Simulation summary

SnGeTe2 in C2/m, C2/m order | HSE06 (remark: doubtful: it includes the strain energy of another functional's geometry) | energy relative to the C2 ordering: 16.32 meV atom⁻¹
BiRuFe2O6 in R3 | PBEsol | lattice parameter a: 5.285 Å | c-axis length: 14.01 Å | ρ_calc: 7.613 g/cc | mean nearest-neighbour (NN) spacing: 1.978 Å
Te2SiO6 in P21/c | LDA | ρ_calc: 5.383 g/cc | mean nearest-neighbour (NN) spacing: 1.804 Å | lattice parameter a: 5.036 Å | unit-cell edge length b: 6.630 Å | c-axis length: 8.506 Å | β angle of the conventional unit cell: 124.5 °
MoSTe in P-3m1 | rev-vdW-DF2 | volume: 21 Å³ per atom
Sn3SiGe4 in P-43m, +2.4% biaxial strain in the (001) plane | MACE-MPA-0 (machine-learned potential) | strain energy per atom: 5.592 meV atom⁻¹ | average in-plane stress (σ_xx + σ_yy)/2 (tensile > 0): 1.353 GPa
FeRh in Cmmm | vdW-DF2 | DOS within ~0.2 eV of E_F: 1.232 states/eV per atom | avg. Fermi velocity v_F: 3.803 10⁵ m/s | electron spin polarization in an energy window around E_F: -23.65 % | maximum local spin moment: 2.832 μ_B; vs lab value: FeRh (CsCl type, Pm-3m): ordered moment 3.3 μB (for Fe, antiferromagnetic phase, neutron diffraction)
anatase TiO2 in I41/amd | PBE | lowest q = 0 optical phonon frequency ν_opt (minus sign if imaginary): 106.8 cm^-1
B27 FeB, spins ferromagnetic | revPBE | volume: 8 Å³ per atom; vs lab value: FeB (Pnma): volume 8.23 Å³/atom (300 K, diffraction)
Al4Se3S in P3m1 | PBE+D3(BJ) (remark: without LO-TO splitting) | top zone-centre optical mode: 471 cm^-1
Hg2MgS3 in P3m1 | r²SCAN | theoretical band gap: 0.7 eV
ZrCuSi2 in P4/nmm | PET-MAD-S 1.6 (machine-learned potential) | volume: 15 Å³ per atom
L12 ScGa3 in Pm-3m | PBEsol (remark: doubtful) | avg. Fermi velocity v_F: 6.189 10⁵ m/s
VSiCSn in Pmm2 | LDA (remark: not the ground state; doubtful: it includes the strain energy of another functional's geometry) | ΔE_f: 0.7 eV per atom
Sr3P4 in Fdd2 | PBEsol | lattice parameter a: 14.15 Å | unit-cell edge length b: 17.21 Å | c-axis length: 5.793 Å | ρ_calc: 3.641 g/cc | mean nearest-neighbour (NN) spacing: 2.576 Å | shortest P–X distance (X in the first shell): 2.232 Å; vs lab value: a = 14.3, b = 17.372, c = 5.839 Å (diffraction, on the paper's own axes)
orthorhombic CrB | r²SCAN | lowest q = 0 optical phonon frequency ν_opt (minus sign if imaginary): 288.8 cm^-1
MoNbS4 in P-6m2 | LDA (VWN) | DOS within ~0.2 eV of E_F: 0.433 states/eV per atom